DFT results

r²SCAN run on Cu2TeS3 (Cc, no. 9) finished: magnetic moment = 0.0 μB per atom
r2SCAN+U run on LiV2O4 (Imma) finished: largest atomic moment = 1.42 μB, magnetisation = 0.00 T, lead of parallel spins over the best other order = -3 meV per magnetic atom
r²SCAN run on PN2H (P1, no. 1) finished: volume = 14 Å³ per atom
GGA-PBE run on ZrBr (R3m, no. 160) finished: volume = 28 Å³ per atom; vs experiment: ZrBr (R-3m): volume = 24.86 Å³/atom (diffraction)
r²SCAN run on Ca4Cu3Be5 (P-6m2) finished: density = 3.33 g/cm³, energy above competing phases = 234 meV/atom, cohesive energy = 3.12 eV/atom, states at Fermi level = 0.53 per eV per atom
GGA-PBE run on scheelite-type CaSeO4 finished: computed least direct gap = 3.46 eV
GGA-PBE run on Mn2Ga (P6/mmm, no. 191) finished: volume = 13 Å³ per atom
r2SCAN+rVV10 run on Ag2HgO2 (C2/m, no. 12) finished: magnetic moment = 0.0 μB per atom